First-principles data

PtPd<sub>2</sub>Zn<sub>6</sub> [C2/m], (001) plane strained biaxially by -0.75% by HISS => calculated bandgap energy 0.00 eV
MgZnSiAl2 [I4mm], +3% uniaxial strain along [110] by r2SCAN => calculated bandgap energy 0.00 eV
C<sub>3</sub>H<sub>3</sub>BrN<sub>2</sub>O<sub>3</sub> [P2<sub>1</sub>/m], (001) plane strained biaxially by -1% by HSE06+D3 => calculated bandgap energy 4.27 eV
CaSnO<sub>3</sub> [R-3], (0001) plane strained biaxially by -4.5% by PBEsol+D3(BJ) => calculated bandgap energy 3.54 eV [experiment: unstrained CaSnO3 (R-3): band gap 4.4 eV (powder, optical absorption)]
La<sub>4</sub>Y<sub>2</sub>C<sub>3</sub>Se<sub>3</sub> [C2/m] by HSE06 => calculated bandgap energy 0.40 eV
half-Heusler ErNiSb by HSE06 (remark: doubtful) => calculated bandgap energy 0.25 eV
Fe<sub>3</sub>Co<sub>4</sub>Mn<sub>3</sub> [P3m1] by PBEsol => calculated bandgap energy 0.00 eV
AlSbSSe<sub>3</sub> [P1] by HISS+SOC => calculated bandgap energy 2.72 eV
Ga<sub>2</sub>AlB<sub>2</sub>As<sub>5</sub> [Cm] by HSE06 => calculated bandgap energy 1.17 eV
CsRb<sub>2</sub>MnO<sub>4</sub> [I-42m] by HSE06 => calculated bandgap energy 3.76 eV
cubic perovskite CsMgF<sub>3</sub>, starting from the Pm-3m structure by HSE06 => calculated bandgap energy 9.01 eV
KLiTeBr4Cl2 [C2] by DD-r²SCANH => calculated bandgap energy 4.19 eV
LaBiO<sub>3</sub> [C2/m] by WC => calculated bandgap energy 2.07 eV
AgInTeSe [P1], P1 order with 58% unlike pairs by HSE06 => calculated bandgap energy 0.90 eV
PdNiGe<sub>2</sub> [P4mm], lattice fixed to that of PdNiSi<sub>2</sub> by HSE06 => calculated bandgap energy 0.00 eV
Zr<sub>2</sub>IrCo [R-3m], shear strain of +1.5% between the [110] and [001] directions by BEEF-vdW => calculated bandgap energy 0.00 eV